First-principles data

monoclinic Fe3Ni3AsP2 (Pm, #6) by MACE-MPA-0 (machine-learned potential) (remark: without LO-TO splitting) => ω_max(Γ) 371 cm-1
Ta3NbAl8 (P3m1) by PET-OMat-S (machine-learned potential) (remark: without LO-TO splitting) => ω_max(Γ) 547 cm-1
rock-salt PbTe (Fm-3m) by DFT (PBE) (remark: without LO-TO splitting) => ω_max(Γ) 27 cm-1; vs measured: highest zone-centre phonon 31.69 cm⁻¹ (300 K, zone-centre TO phonon)
hexagonal LiCuS (P63/mmc, #194), +3% (0001) biaxial strain, out-of-plane dimension fixed by DFT (PBE) (remark: without LO-TO splitting) => ω_max(Γ) 331 cm-1
WTiO4 (Cmmm) by DFT (PBEsol) (remark: without LO-TO splitting) => ω_max(Γ) 690 cm-1
tetragonal Hf2Si2SeS (P4mm, #99), under uniaxial strain of +1.5% in the [001] direction by DFT (PBE) (remark: without LO-TO splitting) => ω_max(Γ) 353 cm-1
Mg3ZnO4 (Pm-3m), -1.2% uniaxial strain along [111] by DFT (PBEsol) (remark: without LO-TO splitting) => ω_max(Γ) 522 cm-1
orthorhombic Zr3Si3N8 (Imm2, #44) by DFT (PBE) (remark: without LO-TO splitting) => ω_max(Γ) 897 cm-1